Calculated properties

* HgCsN3O6 [R3, no. 146], -4.5% biaxial strain in the (0001) plane, other dimensions held: hybrid DFT (HSE06) (remark: doubtful) hole effective mass m_h* harmonically averaged over directions 1.182 m_e
* Pt3Nb [Pmmn, no. 59], -0.5% biaxial strain in the (001) plane: PET-OMAD-S (machine-learned potential) V/N 15 Å³ per atom; vs observed: unstrained Pt3Nb (P21/m): volume = 15.35 Å³/atom (diffraction)